DFT results

Experimentally, InS (Pnnm) has a volume of 23.29 Å³/atom (diffraction). At the revPBE+D3(BJ) level, InS in C2/m shows a volume of 22.5 Å³/atom.
According to DFT-r2SCAN, Ba2TiSnO6 in P4/mmm (+2% [001] uniaxial strain, lateral dimensions fixed) has an average nearest-neighbour interatomic distance of 2.188 angstrom, a shortest O nearest-neighbour distance of 1.979 angstrom and a longest O–X distance (X = first-shell neighbor) of 2.082 angstrom.
At the GLLB-SC level, HfSiC2 in Cm shows a reciprocal of the direction-averaged inverse hole effective mass of 1.553 m0.
According to PBE+U, Ca3TbNiO6 in R-3c has a formation energy from the elements of -2.88 eV per atom.